r2SCAN run on InMg2Zn (space group P4/mmm, no. 123) (remark: metallic, and in good metals electrons carry most of the heat) finished: K/μ = 2.27, longitudinal wave velocity = 4.15 km s⁻¹, transverse acoustic velocity = 2.19 km s⁻¹, mean sound velocity vm = 2.45 km s⁻¹, Debye temperature θD = 268 K, κ_min = 0.64 W/m·K
r2SCAN run on HfPt5Si (space group P4/mmm, no. 123) (remark: metallic, and in good metals electrons carry most of the heat) finished: K/μ = 2.60, longitudinal wave velocity = 4.54 km s⁻¹, transverse acoustic velocity = 2.29 km s⁻¹, mean sound velocity vm = 2.57 km s⁻¹, Debye temperature θD = 304 K, κ_min = 0.81 W/m·K
r2SCAN run on CaO6PdPt2 (space group Cmmm, no. 65) finished: K/μ = 2.90, longitudinal wave velocity = 5.76 km s⁻¹, transverse acoustic velocity = 2.80 km s⁻¹, mean sound velocity vm = 3.14 km s⁻¹, Debye temperature θD = 411 K, κ_min = 1.2 W/m·K
r2SCAN run on AsMnNi (space group Pnma, no. 62) (remark: metallic, and in good metals electrons carry most of the heat) finished: K/μ = 3.14, longitudinal wave velocity = 4.87 km s⁻¹, transverse acoustic velocity = 2.30 km s⁻¹, mean sound velocity vm = 2.59 km s⁻¹, Debye temperature θD = 321 K, κ_min = 0.91 W/m·K
r2SCAN run on CuPtSr3 (space group P21/m, no. 11) (remark: metallic, and in good metals electrons carry most of the heat) finished: K/μ = 1.87, longitudinal wave velocity = 2.91 km s⁻¹, transverse acoustic velocity = 1.63 km s⁻¹, mean sound velocity vm = 1.81 km s⁻¹, Debye temperature θD = 168 K, κ_min = 0.33 W/m·K
r2SCAN run on IrLa8Rh5 (space group I-4, no. 82) (remark: metallic, and in good metals electrons carry most of the heat) finished: K/μ = 3.47, longitudinal wave velocity = 3.23 km s⁻¹, transverse acoustic velocity = 1.47 km s⁻¹, mean sound velocity vm = 1.66 km s⁻¹, Debye temperature θD = 167 K, κ_min = 0.39 W/m·K
r2SCAN run on RhSn4 (space group I41/acd, no. 142) (remark: metallic, and in good metals electrons carry most of the heat) finished: K/μ = 2.06, longitudinal wave velocity = 3.84 km s⁻¹, transverse acoustic velocity = 2.09 km s⁻¹, mean sound velocity vm = 2.33 km s⁻¹, Debye temperature θD = 243 K, κ_min = 0.55 W/m·K [measured: RhSn4 (P3121): Debye temperature 270 K (single crystal, calorimetric, low-temperature specific heat)]
r2SCAN+U run on TiV2O6 (space group Cm) finished: K/μ = 1.90, longitudinal wave velocity = 7.86 km s⁻¹, transverse acoustic velocity = 4.37 km s⁻¹, mean sound velocity vm = 4.87 km s⁻¹, Debye temperature θD = 653 K, κ_min = 1.9 W/m·K
r2SCAN run on Au3Pd2Sn8 (space group P2/m, no. 10) (remark: metallic, and in good metals electrons carry most of the heat) finished: K/μ = 3.64, longitudinal wave velocity = 3.34 km s⁻¹, transverse acoustic velocity = 1.50 km s⁻¹, mean sound velocity vm = 1.69 km s⁻¹, Debye temperature θD = 175 K, κ_min = 0.43 W/m·K
r2SCAN run on F4MoNa2O2 (space group P21/c, no. 14) finished: K/μ = 1.94, longitudinal wave velocity = 3.73 km s⁻¹, transverse acoustic velocity = 2.06 km s⁻¹, mean sound velocity vm = 2.29 km s⁻¹, Debye temperature θD = 283 K, κ_min = 0.75 W/m·K
r2SCAN run on NiSn4Y2 (space group Amm2, no. 38) (remark: metallic, and in good metals electrons carry most of the heat) finished: K/μ = 2.07, longitudinal wave velocity = 4.12 km s⁻¹, transverse acoustic velocity = 2.24 km s⁻¹, mean sound velocity vm = 2.50 km s⁻¹, Debye temperature θD = 258 K, κ_min = 0.58 W/m·K
r2SCAN run on P2SnZr5 (space group I4/mcm, no. 140) (remark: metallic, and in good metals electrons carry most of the heat) finished: K/μ = 1.67, longitudinal wave velocity = 5.91 km s⁻¹, transverse acoustic velocity = 3.41 km s⁻¹, mean sound velocity vm = 3.79 km s⁻¹, Debye temperature θD = 418 K, κ_min = 0.97 W/m·K
r2SCAN run on MnS6Ti3 (space group R-3, no. 148) finished: K/μ = 1.28, longitudinal wave velocity = 5.71 km s⁻¹, transverse acoustic velocity = 3.53 km s⁻¹, mean sound velocity vm = 3.90 km s⁻¹, Debye temperature θD = 440 K, κ_min = 1.0 W/m·K
r2SCAN run on Mg2PdIn8 (space group P4/mmm) (remark: metallic, and in good metals electrons carry most of the heat) finished: K/μ = 4.06, longitudinal wave velocity = 3.18 km s⁻¹, transverse acoustic velocity = 1.37 km s⁻¹, mean sound velocity vm = 1.55 km s⁻¹, Debye temperature θD = 161 K, κ_min = 0.40 W/m·K
r2SCAN run on PbFCl-type FHoS finished: K/μ = 1.85, longitudinal wave velocity = 5.23 km s⁻¹, transverse acoustic velocity = 2.93 km s⁻¹, mean sound velocity vm = 3.26 km s⁻¹, Debye temperature θD = 387 K, κ_min = 0.98 W/m·K
r2SCAN+U run on F12K3Mn4 (space group Im-3m, no. 229) (remark: metallic, and in good metals electrons carry most of the heat) finished: K/μ = 2.57, longitudinal wave velocity = 6.00 km s⁻¹, transverse acoustic velocity = 3.04 km s⁻¹, mean sound velocity vm = 3.40 km s⁻¹, Debye temperature θD = 414 K, κ_min = 1.1 W/m·K
r2SCAN run on O4Pt3Sr (space group Pm-3n, no. 223) (remark: metallic, and in good metals electrons carry most of the heat) finished: K/μ = 2.82, longitudinal wave velocity = 4.92 km s⁻¹, transverse acoustic velocity = 2.41 km s⁻¹, mean sound velocity vm = 2.71 km s⁻¹, Debye temperature θD = 346 K, κ_min = 1.0 W/m·K
r2SCAN run on Au4La2Si3Zn (space group P-4m2, no. 115) (remark: metallic, and in good metals electrons carry most of the heat) finished: K/μ = 2.41, longitudinal wave velocity = 4.17 km s⁻¹, transverse acoustic velocity = 2.16 km s⁻¹, mean sound velocity vm = 2.41 km s⁻¹, Debye temperature θD = 266 K, κ_min = 0.64 W/m·K
r2SCAN run on Ca2PtSn (space group P21/m, no. 11) (remark: metallic, and in good metals electrons carry most of the heat) finished: K/μ = 3.83, longitudinal wave velocity = 3.13 km s⁻¹, transverse acoustic velocity = 1.38 km s⁻¹, mean sound velocity vm = 1.56 km s⁻¹, Debye temperature θD = 154 K, κ_min = 0.36 W/m·K
r2SCAN run on AlPtSrZn (space group R3m, no. 160) (remark: metallic, and in good metals electrons carry most of the heat) finished: K/μ = 2.19, longitudinal wave velocity = 3.99 km s⁻¹, transverse acoustic velocity = 2.12 km s⁻¹, mean sound velocity vm = 2.37 km s⁻¹, Debye temperature θD = 249 K, κ_min = 0.57 W/m·K
r2SCAN run on MgPtSrZn2 (space group Imm2, no. 44) (remark: metallic, and in good metals electrons carry most of the heat) finished: K/μ = 2.51, longitudinal wave velocity = 3.61 km s⁻¹, transverse acoustic velocity = 1.84 km s⁻¹, mean sound velocity vm = 2.06 km s⁻¹, Debye temperature θD = 222 K, κ_min = 0.53 W/m·K
r2SCAN run on alpha-GaO(OH) (space group Pnma) finished: K/μ = 1.70, longitudinal wave velocity = 6.94 km s⁻¹, transverse acoustic velocity = 3.99 km s⁻¹, mean sound velocity vm = 4.43 km s⁻¹, Debye temperature θD = 654 K, κ_min = 2.0 W/m·K
r2SCAN run on CuMnTi6 (space group I4/mmm, no. 139) (remark: metallic, and in good metals electrons carry most of the heat) finished: K/μ = 2.00, longitudinal wave velocity = 5.96 km s⁻¹, transverse acoustic velocity = 3.26 km s⁻¹, mean sound velocity vm = 3.64 km s⁻¹, Debye temperature θD = 435 K, κ_min = 1.1 W/m·K
r2SCAN run on MgPd5P2 (space group Immm) (remark: metallic, and in good metals electrons carry most of the heat) finished: K/μ = 5.03, longitudinal wave velocity = 4.44 km s⁻¹, transverse acoustic velocity = 1.76 km s⁻¹, mean sound velocity vm = 1.99 km s⁻¹, Debye temperature θD = 237 K, κ_min = 0.70 W/m·K
r2SCAN+U run on Fe9O24Ti7 (space group P1, no. 1) finished: K/μ = 2.67, longitudinal wave velocity = 7.59 km s⁻¹, transverse acoustic velocity = 3.80 km s⁻¹, mean sound velocity vm = 4.26 km s⁻¹, Debye temperature θD = 578 K, κ_min = 1.8 W/m·K
r2SCAN run on AgTaTeO6 (space group P-31c) finished: K/μ = 3.37, longitudinal wave velocity = 4.06 km s⁻¹, transverse acoustic velocity = 1.87 km s⁻¹, mean sound velocity vm = 2.11 km s⁻¹, Debye temperature θD = 262 K, κ_min = 0.76 W/m·K
r2SCAN run on BaS3O9 (space group P21) finished: K/μ = 2.25, longitudinal wave velocity = 3.77 km s⁻¹, transverse acoustic velocity = 1.99 km s⁻¹, mean sound velocity vm = 2.22 km s⁻¹, Debye temperature θD = 264 K, κ_min = 0.68 W/m·K
r2SCAN run on Ba3Pb(SO4)4 (space group Pm) finished: K/μ = 2.84, longitudinal wave velocity = 4.21 km s⁻¹, transverse acoustic velocity = 2.06 km s⁻¹, mean sound velocity vm = 2.32 km s⁻¹, Debye temperature θD = 285 K, κ_min = 0.79 W/m·K
r2SCAN run on Ba5O6Y (space group C2/m, no. 12) (remark: metallic, and in good metals electrons carry most of the heat) finished: K/μ = 1.98, longitudinal wave velocity = 4.73 km s⁻¹, transverse acoustic velocity = 2.60 km s⁻¹, mean sound velocity vm = 2.90 km s⁻¹, Debye temperature θD = 320 K, κ_min = 0.76 W/m·K
r2SCAN run on Ir2ZnB (space group Cmcm) (remark: metallic, and in good metals electrons carry most of the heat) finished: K/μ = 2.63, longitudinal wave velocity = 4.89 km s⁻¹, transverse acoustic velocity = 2.46 km s⁻¹, mean sound velocity vm = 2.75 km s⁻¹, Debye temperature θD = 356 K, κ_min = 1.0 W/m·K
r2SCAN run on PrCo12B6 (space group R-3m) (remark: metallic, and in good metals electrons carry most of the heat) finished: K/μ = 1.74, longitudinal wave velocity = 6.83 km s⁻¹, transverse acoustic velocity = 3.90 km s⁻¹, mean sound velocity vm = 4.33 km s⁻¹, Debye temperature θD = 600 K, κ_min = 1.8 W/m·K
r2SCAN+U run on KMn(CO3)F (space group P-6c2) finished: K/μ = 2.54, longitudinal wave velocity = 5.15 km s⁻¹, transverse acoustic velocity = 2.62 km s⁻¹, mean sound velocity vm = 2.93 km s⁻¹, Debye temperature θD = 365 K, κ_min = 1.0 W/m·K